Simulation summary

With LDA, we obtain for orthorhombic ordered W0.25Mo0.75Te2 in Pmm2 a calculated direct band gap of 0.810 eV.

Calculations on rhombohedral In1 Ni2 O6 V1 in R3 with r²SCAN yield a largest single-site spin moment (m_max) of 1.610 μB.

Calculations on tetragonal Cu2 La1 Si2 in I4/mmm with PBE+SOC yield a DOS near EF (about ±0.2 eV) of 0.278 states/eV per atom.

Calculations on hexagonal Al1 N2 W1 in P-6m2 (using the VWN2 cell parameters) with WC yield a DOS near EF (about ±0.4 eV) of 0.345 states/eV per atom.

With r²SCAN, we obtain for hexagonal Pb1 S2 Ta1 in P6_3/mmc a ΔHf of -1.01 eV per atom.

Calculations on monoclinic Ge1 N2 O1 Si1 in Cm (-1.2% (001) biaxial strain) with PBE0 yield a calculated direct band gap of 6.551 eV.

Calculations on hexagonal Ge1 Mg1 Tl1 in P6_3mc with GGA-PBE yield a DOS near EF (about ±0.2 eV) of 0.435 states/eV per atom.

Calculations on rhombohedral ordered NiGe0.25Si0.75 in R3 (-0.5% (0001) biaxial strain) with GGA-PBEsol yield a DOS near EF (about ±0.2 eV) of 0.339 states/eV per atom, an E(ε) − E(0) of 0.508 meV atom⁻¹ and an average in-plane stress (tensile positive) of -1.334 GPa.

Calculations on orthorhombic Co1 Ge1 Y1 in Pnma with GGA-PBE yield a largest single-site spin moment (m_max) of 0.000 μB.

Calculations on orthorhombic ordered AgCl0.6I0.4 in Immm (+1% (001) biaxial strain) with GFN1-xTB (tight binding) yield an E(ε) − E(0) of 0.889 meV atom⁻¹ and an average in-plane stress (tensile positive) of 0.576 GPa.

With GGA-PBE, we obtain for trigonal Cd1 S1 Se1 Zn1 in P3m1 (P = 2 GPa) a lowest zone-center optical phonon frequency (negative if imaginary) of 31.17 cm^-1.

With PBE+D3(BJ), we obtain for hexagonal S1 Se1 Ti1 in P-6m2 a D_calc of 4.484 g/cm3, a mean nearest-neighbour distance of 2.495 angstrom, a lattice parameter along the a axis of 3.377 angstrom, a lattice constant c of 11.92 angstrom and a ⟨d⟩ from the Ti site to its 6 NNs of 2.495 angstrom.

Calculations on Cu5Pt3Ni2 in P2/m with MACE-MPA-0 (machine-learned potential) yield a B0 of 166 GPa.

Calculations on a 2D sheet of Al2 Ga1 In3 Se4 Te2 (+1.5% uniaxial strain along the shortest lattice vector) with GGA-PBEsol yield an EA of 4.13 eV.

With vdW-DF-cx, we obtain for a 2D sheet of ordered W0.5Mo0.5S2 an EA of 4.04 eV.

Calculations on trigonal Nb1 Se2 Te2 W1 in P3m1 (uniaxial strain ε = +3.6% along [1-100]) with rev-vdW-DF2 yield a ⟨ε⊥⟩ of -0.736 %.

With LDA, we obtain for SiGe in P3m1 (at 4 GPa) a lowest zone-center optical phonon frequency (negative if imaginary) of 55.29 cm^-1.

Calculations on zinc(II) oxide (uniaxial strain ε = -1.2% along [0001]) with Tersoff (force field) yield an atomic volume of 11.7 Å^3/atom. Experiment gives unstrained ZnO (P63mc) a volume of 11.90 Å³/atom (293 K, diffraction).

With r²SCAN, we obtain for half-Heusler titanium cobalt antimonide an electron effective mass of 2.02 mₑ.

Calculations on a 2D sheet of Hf1 Mo1 S4 (using the MoReS4 cell parameters) with GGA-PBE yield a DOS near EF (about ±0.2 eV) of 0.465 states/eV per atom.

With MACE-MPA-0 (machine-learned potential), we obtain for Ge3Si2C in P3m1 a second-order elastic constant C44 of 34.84 GPa, a Poisson's ratio (Hill) of 0.320, a hardness (Vickers, empirical estimate) of 5.193 GPa, a speed of sound (longitudinal, polycrystalline) of 5.491 km/s, a polycrystalline transverse sound velocity of 2.826 km/s and a Debye temperature from elastic constants of 357.0 K.

Calculations on trigonal Pt1 S4 Sn1 in P-3m1 with PBE+D3(BJ) yield a ΔHf of -0.48 eV per atom.

With PET-OMat-S (machine-learned potential), we obtain for hexagonal Co1 Ge2 Mn2 Zn1 in P-6m2 a B0 of 98 GPa.

With HSE06@PBE, we obtain for tetragonal Ge2 N4 Si1 in I-42d (uniaxial strain ε = -1.5% along [100]) a calculated Eg of 3.88 eV.

Calculations on tetragonal O9 Pb2 Sr1 Zr3 in P4/mmm with SevenNet-l3i5 (machine-learned potential) yield a ΔHf of -2.65 eV per atom.

Calculations on Ga4P3N in P-43m with PET-OMAD-S (machine-learned potential) yield an atomic volume of 17.6 Å^3/atom.

Calculations on Ti2SeS in Imm2 (+1.5% biaxial strain in the (100) plane) with LDA (remark: doubtful) yield a DOS near EF (about ±0.2 eV) of 0.184 states/eV per atom.

Calculations on triclinic Hg1 K1 in P-1 with GGA-PBEsol yield a lattice parameter along the a axis of 6.555 angstrom, a unit-cell parameter b of 6.689 angstrom, a lattice constant c of 6.988 angstrom, a D_calc of 5.554 g/cm3, a mean nearest-neighbour distance of 3.241 angstrom and a shortest bond length from K to its first coordination sphere of 3.476 angstrom. Experimentally, Hg1 K1 (P-1) has a = 6.59, b = 6.76, c = 7.06 Å (X-ray diffraction, on the paper's own axes) and a density of 5.41 g/cm³ (Hg1 K1 type, triclinic, X-ray density, calculated from measured cell).

With GGA-PBEsol, we obtain for monoclinic Al1 Na3 P2 in C2/c (remark: doubtful: it relaxed to a cell whose proportions differ from the given one's by over 8%) an electron effective mass of 0.22 mₑ.

Calculations on Cu6GaBi in P-6m2 (+1% biaxial strain in the (0001) plane, other dimensions held) with GGA-PBE yield a DOS near EF (about ±0.2 eV) of 0.311 states/eV per atom and an average in-plane stress (tensile positive) of 1.799 GPa.

With GGA-PBE, we obtain for cubic Ag1 Co1 Fe1 Pb1 in F-43m (P = 12 GPa) a net magnetization of 1.00 Bohr magnetons per atom.

Calculations on GeBiSb3S7 in P3m1 with r2SCAN+rVV10 yield an atomic volume of 23.9 Å^3/atom.